At the r2SCAN meta-GGA level, HfSi5C6 [R3] (+1.5% biaxial strain in the (0001) plane) shows a calculated energy band gap of 1.65 eV.

According to HSE06 hybrid DFT, HfTiN₂O [I4mm] ((110) in-plane biaxial strain of +1.6%, no out-of-plane cell relaxation) has a calculated energy band gap of 2.11 eV.

At the M06-2X level, AlB2N3 [P3m1] (+1% uniaxial strain along [11-20], other dimensions held) shows a calculated energy band gap of 7.27 eV.

According to mBEEF, CsKNa₂Te₂ [P4mm] ((110) in-plane biaxial strain of +2.4%, no out-of-plane cell relaxation) has a calculated energy band gap of 2.55 eV.

In experiments on CsIO3 (R3m), the band gap is 4.2 eV (powder). According to HSE06 hybrid DFT, CsIO₃ [R3m] has a calculated energy band gap of 4.29 eV.

According to HSE12, RbMgTlF₄ [I4mm] has a calculated energy band gap of 5.71 eV.

According to r2SCAN meta-GGA, RhNiAl2 [Cm] has a calculated energy band gap of 0.00 eV.

Measurements on GaAl2N3 (alloy, P63mc) find a band gap of 4.87 eV (film, optical transmittance and reflectance). At the HSE06 hybrid DFT level, GaAl₂N₃ [P4/nmm] (P = 10 GPa) shows a calculated energy band gap of 4.10 eV.

Experiment gives Ga2AlN3 (alloy, P63mc) a band gap of 4.09 eV (film, photoluminescence peak). At the DD-r²SCANH level, Ga₂AlN₃ [P3m1] (+3% [0001] uniaxial strain) shows a calculated energy band gap of 3.83 eV.

According to HSE06 hybrid DFT, Sc₂VPd₃ [P2/m] has a calculated energy band gap of 0.00 eV.

In experiments on unstrained SrHfO3 (cubic perovskite, Pm-3m), the band gap is 6.1 eV. At the TPSSh level, SrHfO₃ [Cmcm] ((001)-plane biaxial strain: +2%) shows a calculated energy band gap of 5.00 eV.

According to B3PW91, In₂AlGaS₄ [C2] has a calculated energy band gap of 1.30 eV.